crystal & symmetry & system & observed & method & remark & result \\
\hline
trigonal AsO$_6$PbPt & P312, #149 & - & - & SG4 & without LO-TO splitting & highest-frequency Γ mode without LO–TO splitting 647 1/cm \\
α-iron disilicide & - & -1% [001] uniaxial strain & - & rVV10 & - & lowest optical phonon frequency at Γ (imaginary shown as negative) 225.8 1/cm \\
chalcopyrite MgSiAs2 & I-42d & - & a = 5.908, c = 10.6 Å & r²SCAN & - & lattice parameter along the a axis 5.916 Å; length of lattice vector c 10.69 Å; mass density 3.589 g cm⁻³; average nearest-neighbour interatomic distance 2.424 Å; shortest Si nearest-neighbour distance 2.359 Å; longest Si–X distance (X = first-shell neighbor) 2.359 Å \\
orthorhombic Al$_2$InN$_3$ & Imm2, #44 & under biaxial strain of -0.5% in the (010) plane & - & r²SCAN & - & lattice parameter along the a axis 3.195 Å; length of lattice vector b 9.743 Å; length of lattice vector c 4.556 Å; mass density 4.936 g cm⁻³; average nearest-neighbour interatomic distance 1.924 Å; shortest In nearest-neighbour distance 2.132 Å \\
tetragonal GeMn$_2$Rh & P4/mmm, #123 & - & - & PBEsol & - & incompressibility 202 GPa \\
triclinic ordered AuIn$_{0.5}$Al$_{0.5}$SSe & P1, #1 & - & - & MACE-MPA-0 (machine-learned potential) & - & Hill shear modulus 12.01 GPa; Hill-averaged Young's modulus 30.35 GPa; VRH Poisson's ratio 0.263; isotropic aggregate V$_P$ 2.479 km/s; transverse wave speed c$_T$ in a polycrystalline solid 1.405 km/s; elastic-constant Debye temperature T$_D$ 157.3 K \\
tetragonal ordered Zr$_{2.5}$Ti$_{0.5}$Sn & I4/mmm, #139 & - & - & PBEsol & - & formation energy -0.39 eV atom⁻¹ \\
monoclinic Mo$_5$Ta & P2/m, #10 & +2% [100] uniaxial strain & - & CHGNet 0.3.0 (machine-learned potential) & - & lowest optical phonon frequency at Γ (imaginary shown as negative) 49.96 1/cm \\
rhombohedral Cu$_5$In & R32, #155 & - & - & HSE06 & - & calculated energy gap 0.00 eV \\
orthorhombic Br$_2$Cl$_2$Cs$_2$F$_2$Se & Fmmm, #69 & - & - & PET-MAD-S 1.6 (machine-learned potential) & - & formation energy -1.65 eV atom⁻¹ \\
tetragonal BaO$_4$PtRb$_2$ & I$\bar{4}$m2, #119 & - & - & AM05 & - & atomic volume 18.7 Å³ per atom \\
tetragonal CoCuSn$_4$ & P4/mmm, #123 & - & - & PBEsol & - & atomic volume 20.3 Å³ per atom \\
K2CdO2 & I4/mmm & - & - & PBEsol & - & Hill shear modulus 15.00 GPa; Hill-averaged Young's modulus 39.07 GPa; elastic tensor component C$_{11}$ 45.04 GPa; elastic tensor component C$_{12}$ 17.93 GPa; elastic tensor component C$_{13}$ 22.80 GPa \\
tetragonal ordered Ba$_{0.5}$Sr$_{0.25}$Ca$_{0.25}$ & P4mm, #99 & - & - & PET-MAD-S 1.6 (machine-learned potential) & - & atomic volume 55.9 Å³ per atom \\
trigonal C$_5$NbSi$_4$ & P3m1, #156 & - & - & HSE06 & - & calculated energy gap 0.00 eV \\
orthorhombic Al$_5$Ge & Cmmm, #65 & - & - & MS2 & doubtful: it includes the strain energy of another functional's geometry & formation energy 0.05 eV atom⁻¹ \\